Simulation summary

According to r2SCAN+SOC, tetragonal V8Pd (I4/mmm) (external pressure of 1.5 GPa) has an atomic volume of 13 Å^3/atom.

According to optPBE-vdW, tetradymite-type Sb2SeTe2 (R-3m) has an atomic volume of 33 Å^3/atom. Experiment gives it a volume of 30.32 Å³/atom (302 K, diffraction).

According to PET-OMat-S (machine-learned potential), tetragonal MgYCu2 (P4/mmm) has an atomic volume of 18 Å^3/atom.

At the r2SCAN+D3(BJ) level, tetragonal RbCuO (I4/mmm) shows an atomic volume of 21 Å^3/atom. In the lab, it shows a volume of 22.04 Å³/atom (diffraction).

At the mBEEF level, trigonal TaW2MoP4 (P3m1) shows an atomic volume of 14 Å^3/atom.

At the HSE06 level, Fe5Ga (C2/m) (+0.8% uniaxial strain along [010]) shows an atomic volume of 13 Å^3/atom.

At the PET-MAD-S 1.6 (machine-learned potential) level, orthorhombic Pt2Ni2CuRu3 (Fmmm) ((001) in-plane biaxial strain of +1%) shows an atomic volume of 13 Å^3/atom.

At the PBEsol level, tetragonal SrMgAuSi2 (I-4m2) shows an atomic volume of 20 Å^3/atom.

At the LDA level, tetragonal HfVPd2Si4 (P4/mmm) shows an atomic volume of 14 Å^3/atom.

According to r2SCAN, tetragonal MgLaAgSi2 (I-4m2) has an atomic volume of 20 Å^3/atom.

At the rMS-RPBEl level, tetragonal PdAl2Se4 (I-42m) shows an atomic volume of 25 Å^3/atom.

At the PBEsol level, tetragonal ordered Zr2Ge0.5Si0.5 (I422) ((100) in-plane biaxial strain of -3%) shows an atomic volume of 18 Å^3/atom.

At the SevenNet-l3i5 (machine-learned potential) level, Mo2CuC (P63/mmc) shows an atomic volume of 13 Å^3/atom.

According to r2SCAN, monoclinic Cd2Hg3SSeTe3 (Cm) has an atomic volume of 32 Å^3/atom.

At the HSE06 level, β-MoB (Cmcm) ((010) in-plane biaxial strain of -0.5%) shows an atomic volume of 10 Å^3/atom. Measurements on unstrained MoB (I41/amd) find a volume of 10.23 Å³/atom (diffraction).

At the PBEsol level, hexagonal Ni3CuSi2 (P6/mmm) shows an atomic volume of 13 Å^3/atom.

According to HSE06, rhombohedral Zr2InN (R-3m) has an atomic volume of 17 Å^3/atom.

According to PET-OMat-S (machine-learned potential), orthorhombic LaYMgAl (Imm2) has an atomic volume of 27 Å^3/atom.

According to r2SCAN, orthorhombic FeB2 (Pnma) (external pressure of 5 GPa) has an atomic volume of 7 Å^3/atom. As measured, FeB2 (P6/mmm) at ambient pressure has a volume of 8.12 Å³/atom (diffraction).

According to LDA, InAl2NP2 (Imm2) (+1.5% biaxial strain in the (001) plane) has an atomic volume of 18 Å^3/atom.

According to PBEsol, orthorhombic ZrPd3Au2 (Cmmm) ((001) in-plane biaxial strain of +1%) has an atomic volume of 16 Å^3/atom.

According to HSE06, tetragonal Y6Pd2LiAg3 (I4mm) has an atomic volume of 23 Å^3/atom.

According to PET-OMat-S (machine-learned potential), LiTaIrIn (F-43m) has an atomic volume of 16 Å^3/atom.

According to PBEsol, tetragonal LuGa2Ge2 (I4/mmm) has an atomic volume of 20 Å^3/atom.